First-principles data

crystal	symmetry	case	method	result	experiment
alpha-CuAlCl4	-	ε_[001] = +0.5%, uniaxial	PBEsol	a 5.387 Å; c-axis length 9.925 Å; volumetric mass density 2.679 g cm⁻³; average distance from each atom to its closest neighbor 2.181 Å; shortest Cl–neighbor distance in the first coordination shell 2.158 Å; longest center-to-vertex distance in the Cl coordination polyhedron 2.297 Å	unstrained CuAlCl4 (P-42c): a = 5.43, c = 10.096 Å (single crystal, single-crystal X-ray diffraction)
Ta4O5S5	P-1	-	SevenNet-0 (machine-learned potential)	isotropic shear modulus μ (Hill approximation) 14.56 GPa; Hill-averaged Young's modulus 38.99 GPa; Poisson's ratio from the Hill-averaged bulk and shear moduli 0.339; longitudinal wave speed cL in a polycrystal 3.505 km s⁻¹; polycrystalline transverse sound velocity 1.729 km s⁻¹; Debye temperature from elastic constants 201.8 K	-